According to HSE06+D3, InAlS3 (C2/m, #12) has a cell parameter a of 12.83 Å, a lattice parameter b of 3.677 Å, a cell length c of 10.04 Å, a mass density of 3.343 g/cm3, a mean NN distance of 2.308 Å and a conventional-cell β of 93.76 deg.
According to r2SCAN meta-GGA, Fe on the Si site in SiWO5 (C2/c, #15) (1 out of 4) has a cell parameter a of 7.574 Å, a lattice parameter b of 7.274 Å, a cell length c of 7.354 Å, an average distance from the dopant site to its 4 nearest neighbors of 1.768 Å and an atomic volume change ΔΩ/Ω_0 of 0.365 %.
At the r2SCAN meta-GGA level, W on the vanadium site in KVCl6 (F-43m, #216) (1 out of 4) shows a cell parameter a of 9.734 Å, an average distance from the dopant site to its 6 nearest neighbors of 2.301 Å and an atomic volume change ΔΩ/Ω_0 of 1.197 %.
According to HSE06 hybrid DFT, CsNaPH (P3m1) has a cell parameter a of 5.105 Å, a cell length c of 4.908 Å, a mass density of 2.817 g/cm3, a mean NN distance of 2.240 Å and a minimum distance between any two atoms of 1.441 Å.
At the r2SCAN meta-GGA level, L12 CrPt3 (Pm-3m) shows a cell parameter a of 3.894 Å. Experiment gives it a = 3.873 Å (diffraction).
According to r2SCAN meta-GGA, lutetium orthovanadate (C2/c, #15) has a cell parameter a of 7.046 Å, a lattice parameter b of 11.01 Å and a cell length c of 4.982 Å.
According to r2SCAN meta-GGA, Ni on the Ag site (site 2 of 3) in Ag3Cu5 (P4mm, #99) (1 out of 12) has a cell parameter a of 2.786 Å, a cell length c of 13.85 Å, an average distance from the dopant site to its 12 nearest neighbors of 2.628 Å and an atomic volume change ΔΩ/Ω_0 of -1.598 %.
According to r2SCAN meta-GGA, CoAg3C6N6 (P-31m) has a cell parameter a of 6.658 Å and a cell length c of 7.410 Å. Measurements on CoAg3C6N6 (P-31m) find a = 6.757, c = 7.373 Å (16 K, x-ray powder diffraction).
At the r2SCAN meta-GGA level, Sb on the As site (4-fold site) in Ca2TiRh4As3 (P-4m2, #115) (1 out of 9) shows a cell parameter a of 4.072 Å, a cell length c of 10.82 Å, an average distance from the dopant site to its 4 nearest neighbors of 2.616 Å and an atomic volume change ΔΩ/Ω_0 of 1.546 %.
According to r2SCAN meta-GGA, Ti on the In site in InAl4BAs6 (P3m1, #156) (1 out of 4) has a cell parameter a of 3.951 Å, a cell length c of 19.63 Å, an average distance from the dopant site to its 4 nearest neighbors of 2.466 Å and an atomic volume change ΔΩ/Ω_0 of -0.933 %.
At the HSE06 hybrid DFT level, HgAl2SeTe3 (P1, #1) shows a cell parameter a of 6.123 Å, a lattice parameter b of 6.155 Å and a cell length c of 7.199 Å.
At the r2SCAN meta-GGA level, Cd substituting for Al in Ta3Al2C (P4132) (1 in 8) shows a cell parameter a of 7.081 Å, an average distance from the dopant site to its 12 nearest neighbors of 2.905 Å and an atomic volume change ΔΩ/Ω_0 of 0.938 %.